SrGd2O4 (Pnma): theory against experiment

### Volume
| source | value | notes |
|---|---|---|
| measured | 15.12 Å³/atom | diffraction |
| r2SCAN meta-GGA | 15.13 Å³/atom | calculated |
| HSE06 hybrid DFT | 15.19 Å³/atom | calculated |
| PBE+U | 15.59 Å³/atom | calculated |
| r2SCAN+rVV10 | 14.9 Å³/atom | calculated |

### Curie-Weiss temperature
| source | value | notes |
|---|---|---|
| measured | -6 K | orthorhombic |
| r2SCAN meta-GGA | -20 K | calculated |